At the DFT (r2SCAN) level, FeCu3S4 (space group I-42m) shows a formation energy per atom of -0.41 eV/atom.

At the DFT (r2SCAN) level, YLaO3 (space group Ibca) shows a formation energy per atom of -3.75 eV/atom.

According to DFT (r2SCAN), SrGa2O4 (space group P21/c) has a formation energy per atom of -2.46 eV/atom.

At the DFT (r2SCAN) level, Ni2PrGe2 (space group I4/mmm) shows a formation energy per atom of -0.70 eV/atom.

At the DFT (r2SCAN) level, WC-type VN shows a formation energy per atom of -1.35 eV/atom. When VN (face centred cubic, Fm-3m) is measured, the formation enthalpy is -218 kJ/mol.

At the r2SCAN+rVV10 level, chalcopyrite MgGeAs2 shows a formation energy per atom of -0.34 eV/atom.

At the DFT (r2SCAN) level, palmierite-type Nb2Ba3O8 (space group R-3m) shows a formation energy per atom of -3.16 eV/atom.

At the r2SCAN+rVV10 level, ZnNa6Br8 (space group Fm-3m) shows a formation energy per atom of -1.62 eV/atom.

According to DFT (r2SCAN), AlFeHf (space group Amm2) has a formation energy per atom of -0.39 eV/atom.

At the DFT (r2SCAN) level, HfNi2Al5 (space group I4/mmm) shows a formation energy per atom of -0.58 eV/atom.

At the DFT (r2SCAN) level, rock salt ScN (space group Fm-3m) shows a formation energy per atom of -2.18 eV/atom. When it is measured, the formation enthalpy is -75 kcal/mol (298 K).

According to DFT (r2SCAN), B2 RuTi (space group Pm-3m) (non-spin-polarized) has a formation energy per atom of -0.84 eV/atom. Experiment gives RuTi (Pm-3m) a formation enthalpy of -154 kJ/mol (calorimetry).

According to DFT (r2SCAN), Ni2As (space group Cmc21) has a formation energy per atom of -0.24 eV/atom.

At the DFT (r2SCAN) level, Ir4Sc11 (space group Fm-3m) shows a formation energy per atom of -0.75 eV/atom.

According to DFT (r2SCAN), RhW (space group Pmma) has a formation energy per atom of -0.14 eV/atom.

According to DFT (r2SCAN), Ga3NiHf2 (space group Cm) has a formation energy per atom of -0.57 eV/atom.

At the r2SCAN+rVV10 level, Zr5CuBi3 (space group P63/mcm) shows a formation energy per atom of -0.51 eV/atom.

According to DFT (r2SCAN), InZn2SbO6 (space group R3) has a formation energy per atom of -1.68 eV/atom.

According to r2SCAN+rVV10, Zn2MgS3 (space group Cmc21) has a formation energy per atom of -1.19 eV/atom.

According to DFT (r2SCAN), HfRh2Si (space group Cmcm) has a formation energy per atom of -1.03 eV/atom.

According to DFT (r2SCAN), Nd2ScSi2 (space group P4/mbm) has a formation energy per atom of -0.78 eV/atom.

At the DFT (r2SCAN) level, TiAl2 (space group I41/amd) shows a formation energy per atom of -0.47 eV/atom.

According to DFT (r2SCAN), gupeiite (Fe3Si) has a formation energy per atom of -0.20 eV/atom. Measurements on Fe3Si (Fm-3m) find a formation enthalpy of -94.13 kJ/mol.

At the DFT (r2SCAN) level, Nb3B4 (space group Immm) shows a formation energy per atom of -0.84 eV/atom.

At the r2SCAN+rVV10 level, Y2Hf2O5Se2 (space group I4/mmm) shows a formation energy per atom of -3.35 eV/atom.

According to DFT (r2SCAN), V2TaC (space group Cmcm) has a formation energy per atom of -0.44 eV/atom.

According to DFT (r2SCAN), AlCa3Si3 (space group C2/m) has a formation energy per atom of -0.51 eV/atom.

According to DFT (r2SCAN), AlSiP (space group R3m) has a formation energy per atom of -0.44 eV/atom.

At the DFT (r2SCAN) level, NaOCN (space group R3m) shows a formation energy per atom of -1.04 eV/atom. In the lab, it shows a formation enthalpy of -405 kJ/mol, or -1.05 eV/atom (298.15 K, critically evaluated thermochemical data).

According to DFT (r2SCAN), D019 Mn3Ge has a formation energy per atom of -0.12 eV/atom.

At the DFT (r2SCAN) level, V3C2 (space group Cmcm) shows a formation energy per atom of -0.59 eV/atom.

At the r2SCAN+rVV10 level, Zn2AsI (space group I-42d) shows a formation energy per atom of -0.38 eV/atom.